With GGA-PBEsol, we obtain for the (110) YScIn2N4 surface (P4mm) (film thickness 11.7 Å) a calculated smallest valence-to-conduction band gap at the same k-point of 0.795 eV.
Calculations on the (11-20) ordered Mg0.5Cd0.5Se surface (R-3m) (film thickness 3.9 Å) with HSEsol yield a calculated smallest valence-to-conduction band gap at the same k-point of 2.112 eV.
With MS1, we obtain for NaLiBe2P2 (P-3m1) a calculated smallest valence-to-conduction band gap at the same k-point of 2.505 eV.
Calculations on the (100) Ca3HfZr2N6 surface (C2/m) (film thickness 21.1 Å) with HSEsol yield a calculated smallest valence-to-conduction band gap at the same k-point of 1.383 eV.
Calculations on the (111) surface of PdTl2Cl6 (Fm-3m) (11.2 Å film) with r²SCAN yield a calculated smallest valence-to-conduction band gap at the same k-point of 1.398 eV.
With HSE, we obtain for In5AlAs6 (P31m) a calculated smallest valence-to-conduction band gap at the same k-point of 0.762 eV.
With HSE, we obtain for K2LiInAs2 (Cmce) a calculated smallest valence-to-conduction band gap at the same k-point of 1.369 eV.
Calculations on the (11-20) BaTiSe3 surface (P3m1) (film thickness 9.0 Å) with HSE yield a calculated smallest valence-to-conduction band gap at the same k-point of 1.660 eV. In the lab, bulk BaTiSe3 (P31c) shows a band gap of 0.2 eV (lowest absorption edge in polarised infrared transmission).